[DFT-LDA] Al3Cr in No. 139 (remark: not the ground state): density of states within about 0.2 eV of the Fermi level = 0.612 states/eV per atom, mean Fermi velocity = 1.891 10⁵ m/s, spin polarisation near the Fermi level = 61.82 %, largest spin moment on one atom = 1.110 μB
[DFT-LDA] Ti2ZrS3Se3 in No. 156 (remark: doubtful: it includes the strain energy of another functional's geometry): energy of formation = -1.35 eV per atom
[r2SCAN meta-GGA] B4PAsSb2 in Amm2, +0.75% biaxial strain in the (010) plane: volume = 15.5 Å³ per atom
[r2SCAN meta-GGA] MnCu2Al Heusler alloy in Fm-3m: density = 6.727 g/cm³, mean distance to the nearest neighbour = 2.559 Å, lattice constant a = 5.910 Å, mean distance from the Cu site to its 8 nearest neighbours = 2.559 Å [lab value: density 6.6 g/cm³ (β, ordered Heusler, calculated from X-ray structure), a = 5.949 Å]
[r2SCAN meta-GGA] Ru2WSi in No. 123: density of states within about 0.2 eV of the Fermi level = 0.511 states/eV per atom, mean Fermi velocity = 5.675 10⁵ m/s, shear modulus (Hill average) = 155.7 GPa, Young's modulus (Hill average) = 400.5 GPa, elastic constant C11 = 568.9 GPa, elastic constant C12 = 139.7 GPa
[DFT (PBEsol)] NbAlO4 in No. 30, uniaxial strain ∥ [100]: +1.6%: energy relative to the unstrained cell = 2.439 meV/atom, uniaxial stress, positive in tension = 4.868 GPa
[M06-SX] YScN2 in No. 99: computed smallest direct gap = 1.259 eV
[r2SCAN+rVV10] ordered TiS1.5Te0.5 in No. 31: lowest optical phonon at the zone centre (negative if imaginary) = 17.38 cm⁻¹
[DFT (PBEsol)] Li3Ba2Ge in No. 166: bulk modulus = 15 GPa
[r2SCAN meta-GGA] xenotime YPO4 in No. 141: volume = 11.9 Å³ per atom [lab value: volume 11.87 Å³/atom (diffraction)]
[DFT-LDA] ordered CdS0.25Se0.5Te0.25 in No. 160: density of states within about 0.2 eV of the Fermi level = 0.207 states/eV per atom
[DFT (PBEsol)] Ru6TiTa in No. 123 (remark: without LO-TO splitting): top optical phonon = 235 cm⁻¹
[PET-OMat-S (machine-learned potential)] Sn3Ge3Se2Te4 in No. 8: volume = 29.3 Å³ per atom
[DFT (PBEsol)] BeHgS2 in No. 8: energy of formation = -0.60 eV per atom
[DFT (PBEsol)] wurtzite CdO in P63mc: volume = 16.3 Å³ per atom [lab value: CdO (Fm-3m): volume 12.95 Å³/atom (diffraction)]
[mTASK] Mg2Si2P3As in C2: mean electron mass = 0.34 electron masses
[r2SCAN+D3(BJ)] 3R-WS2, uniaxial strain ∥ [1-100]: +2.4%: mean transverse strain = -0.502 %
[SevenNet-l3i5 (machine-learned potential)] Ru3Rh2Pt in P3m1: bulk modulus = 277 GPa
[r2SCAN meta-GGA] SnK2H6 in No. 225: energy of formation = -0.05 eV per atom
[DFT-LDA] Hf2MoRu in P4/mmm: volume = 16.6 Å³ per atom
[PET-OMAD-S (machine-learned potential)] AuAgY2Ba2Se2Te4 in No. 38: energy of formation = -1.35 eV per atom
[DFT (PBEsol)] Ta3V2W in Cmmm: lowest optical phonon at the zone centre (negative if imaginary) = 106.7 cm⁻¹
[HSE06 hybrid DFT] ordered Hf0.5Zr0.5TiAs in No. 107, at 5 GPa: computed band gap = 0.00 eV
[DFT (PBEsol)] ordered Mg0.25Cd0.25Zn0.5Te0.75S0.25 in No. 8: longitudinal speed of sound in a polycrystal = 3.785 km/s, transverse speed of sound in a polycrystal = 1.905 km/s, elastic Debye temperature = 209.2 K